r2SCAN meta-GGA run on Ca2MgSbBi (Cmc21) finished: lattice parameter a = 4.692 Å, lattice constant b = 17.62 Å, c lattice constant = 7.407 Å
DFT (PBEsol) run on Y3NiIn3Sn2(10-10) slab (P-62m), 19.5 Å film finished: density of states within about 0.2 eV of the Fermi energy = 0.518 states/eV per atom
HSE06 hybrid DFT run on TaNbMo2P4 (P3m1), neutral Nb interstitial, 48-atom cell (remark: doubtful: a label or description may not fit the structure that was computed) finished: density of states within about 0.4 eV of the Fermi energy = 0.344 states/eV per atom
BLYP run on La6Ni6Au6Sn11Sb (Cmm2) finished: density of states within about 0.4 eV of the Fermi energy = 0.435 states/eV per atom
DFT (PBEsol) run on A15 Mo3Ge finished: density of states within about 0.4 eV of the Fermi energy = 0.506 states/eV per atom
HISS run on KCuTe (P-6m2) finished: calculated minimum direct band gap = 2.014 eV, direction-averaged hole mass mh (harmonic mean) = 0.297 mₑ
DFT (PBEsol) run on MgYNi2Ga2(11-20) slab (P-3m1), 8.3 Å film finished: surface energy σ = 1.51 J/m^2
r2SCAN meta-GGA run on breyite (CaSiO3) (P-1), Sr atom occupying a Ca lattice site (site 1 of 3), 1 in 6 finished: substitution energy = 0.24 eV
optB88-vdW run on Pd3Au2Al (Cmmm) finished: density of states within about 0.4 eV of the Fermi energy = 0.294 states/eV per atom
RS-DDH run on Mg3Cd2Zn3O8 (Cm), neutral Mg vacancy (site 1 of 3), 32-atom cell finished: calculated widest DOS gap near the Fermi level EF = 1.140 eV, calculated ε(lowest unoccupied) − ε(highest occupied) = 0.626 eV, total magnetic moment per cell = 2 μ_B, highest spin magnetic moment among all atomic sites = 0.486 μ_B
HSE06 hybrid DFT run on Mg5Y3 (Cmmm), neutral missing Mg atom (site 2 of 3), 32-atom cell finished: density of states within about 0.4 eV of the Fermi energy = 0.688 states/eV per atom
DFT (PBEsol) run on ZrRh2, film with its surfaces parallel to the (100) planes, about 11 Å thick finished: lattice parameter a = 4.044 Å, lattice constant b = 8.419 Å, mean distance to the closest neighbouring atom = 2.645 Å, thickness excluding van der Waals radii = 9.753 Å
DFT (PBEsol) run on Co3Ni3Cu (R3m), Fe atom occupying a Co lattice site (next to 9 Co and 3 Cu), 16.7% Fe finished: density of states within about 0.4 eV of the Fermi energy = 1.149 states/eV per atom, spin polarization near EF = -53.65 %, total magnetic moment per cell = 13.75 μ_B, highest spin magnetic moment among all atomic sites = 2.053 μ_B
MS-B86bl run on TaMoSe4 (C2/m) (remark: doubtful: it includes the strain energy of another functional's geometry) finished: heat of formation = -0.65 eV per atom
DFT (PBEsol) run on NaO3Cl(001) slab (P213), 9.9 Å film finished: calculated band gap = 5.39 eV
HSE06 hybrid DFT run on LaCrP2O8 (P-3), neutral Cr-on-P antisite defect, 36-atom cell, from the pure elements (remark: doubtful: it includes the strain energy of another functional's geometry) finished: ΔEf = 4.04 eV
r2SCAN meta-GGA run on tetragonal PdF2(001) slab, 6.9 Å film finished: surface energy σ = 0.66 J/m^2
DFT (PBEsol) run on Sr3GaO (Pm-3m), neutral missing Ga atom, 40-atom cell, from the pure elements (remark: doubtful) finished: ΔEf = 1.22 eV
SevenNet-l3i5 (machine-learned potential) run on Au9In3BiSb2 (R3) (remark: doubtful: the cell and its end members may not have kept one structure) finished: ΔH_mix relative to Au3InBi (P3m1) and Au3InSb (P3m1) = -3.778 meV atom⁻¹
PET-MAD-S 1.6 (machine-learned potential) run on KSn2Se2S2 (P1) finished: mean atomic volume = 31.6 A^3/atom
r²SCAN+D3(BJ) run on TaW3S7Te (P3m1), Cl atom occupying a S lattice site (site 3 of 7), 1 in 28 finished: lattice parameter a = 3.251 Å, c lattice constant = 25.05 Å, average bond length at the dopant site (3 nearest neighbors) = 2.506 Å, atomic volume change ΔΩ/Ω0 = -0.155 %
r2SCAN meta-GGA run on Zr3Co4Ge4 (C2/m), Fe atom occupying a Co lattice site, 1 in 12 finished: substitution energy = -0.33 eV
r2SCAN meta-GGA run on CaNi4Ga6 (P-6m2) finished: elastic constant C33 = 196.3 GPa, elastic constant C44 = 51.60 GPa, ν_VRH = 0.317, polycrystalline longitudinal sound velocity = 5.074 km/s, aggregate shear-wave velocity VS = 2.629 km/s, Debye temperature from elastic wave velocities = 358.0 K
r2SCAN meta-GGA run on MoVTe4 (P-3m1), Sb atom occupying a vanadium lattice site, 1 in 6 (remark: doubtful: the moment doesn't fit the electron count, so bands are partly filled on this k-mesh) finished: calculated ε(lowest unoccupied) − ε(highest occupied) = 0.000 eV
AM05 run on Co2PtNi4(010) slab (Imm2), 5.2 Å film finished: density of states within about 0.2 eV of the Fermi energy = 1.447 states/eV per atom, spin polarization near EF = -71.71 %, highest spin magnetic moment among all atomic sites = 1.907 μ_B
DFT (PBEsol) run on Ag2HgI4 (I-4), neutral Ag vacancy (site 2 of 2), 35-atom cell finished: calculated widest DOS gap near the Fermi level EF = 1.210 eV, calculated ε(lowest unoccupied) − ε(highest occupied) = 0.000 eV [observed: Ag2HgI4 (I-4): band gap 2.45 eV (nanostructure, diffuse reflectance)]
r2SCAN meta-GGA run on ordered In0.6Al0.4Sb(100) slab (I-4m2), 4.5 Å film finished: electron affinity χ = 3.70 eV
DFT-LDA run on Y8Ag2Ga(110) slab (C2/m), 9.8 Å film (remark: doubtful: it includes the strain energy of another functional's geometry) finished: surface energy σ = 1.42 J/m^2
r2SCAN meta-GGA run on MnFe2Pd2Ni7 (P-4m2), Au atom occupying a Pd lattice site, 1 in 8 finished: substitution energy = 0.37 eV
DFT (PBEsol) run on Ge6TeSe5 (Cm) finished: mean atomic volume = 22.5 A^3/atom
DFT (PBEsol) run on RhCo5Ni2 (Pmmn) finished: lattice parameter a = 4.029 Å, lattice constant b = 10.02 Å, c lattice constant = 4.316 Å, density = 9.819 g/cm³, mean distance to the closest neighbouring atom = 2.447 Å, smallest interatomic separation = 2.429 Å
r²SCAN+SOC run on InGa5As3Sb3 (P1) finished: calculated ε(lowest unoccupied) − ε(highest occupied) = 0.103 eV